crystal  space group  theory  V/N [A^3/atom]  observed
half-Heusler MgCuBi  F-43m  LDA  20.5  -
rock-salt zirconium carbide  -  GGA-PBE  13.0  volume = 12.98 Å³/atom (298 K, diffraction)
cubic ordered Zn₀.₂₅Cd₀.₇₅Se  P4̄3m  LDA  25.6  -
layered lithium cobalt oxide  R3̄m  PET-OMat-S (machine-learned potential)  8.1  volume = 8.06 Å³/atom (diffraction)